First-principles data

r2SCAN+rVV10 predicts that tetragonal Ga2GeTe [P-4m2, no. 115] has a volume per atom of 26.1 Å³ per atom. As measured, LiNbO3 (R3c) has a volume of 10.61 Å³/atom (293 K, diffraction). r2SCANh gives ferroelectric LiNbO3 [R3c] a volume per atom of 10.5 Å³ per atom. r2SCAN+U gives monoclinic Cu2Al6O5(BO3)4 [Cm, no. 8] a volume per atom of 10.9 Å³ per atom. HSE06 predicts that orthorhombic ZnHf2O5 [Cmcm, no. 63] has a volume per atom of 13.4 Å³ per atom. r2SCAN gives tetragonal PdCu5Al2 [P-4m2, no. 115] a volume per atom of 12.5 Å³ per atom. r2SCAN+rVV10 predicts that tetragonal La4Cu2O [I4/mmm, no. 139] has a volume per atom of 25.2 Å³ per atom. r2SCAN0 gives cubic spinel ZnGa2O4 a volume per atom of 10.1 Å³ per atom. r2SCAN+rVV10 gives tetragonal ordered MgSn0.5Si0.5P2 [I-4, no. 82] a volume per atom of 22.7 Å³ per atom. In the lab, CdP2 (Pna21) shows a volume of 23.07 Å³/atom (diffraction). optB86b-vdW predicts that hexagonal CdP2 [P63/mmc, no. 194] has a volume per atom of 21.4 Å³ per atom. r2SCAN+rVV10 predicts that monoclinic Sn(SO4)2 [C2/c, no. 15] has a volume per atom of 13.5 Å³ per atom. In the lab, Cd2GeO4 (Pnma) shows a volume of 13.54 Å³/atom (diffraction). HSE06 gives orthorhombic Cd2GeO4 [Imma, no. 74] a volume per atom of 12.6 Å³ per atom. r2SCAN predicts that monoclinic Hf4BN3 [C2/m, no. 12] has a volume per atom of 12.2 Å³ per atom.